DFT results

Crystal & Symmetry & Theory & Remark & Highest-frequency Γ mode without LO–TO splitting [cm⁻¹] & measured \\
\hline
tetragonal SiS2 & I-42d & revPBE+D3(BJ) & doubtful: it relaxed to a cell whose proportions differ from the given one's by over 8%; without LO-TO splitting & 554 & SiS2 (bulk chain structure of edge-sharing tetrahedra, Ibam): highest zone-centre phonon = 630 cm⁻¹ (Raman) \\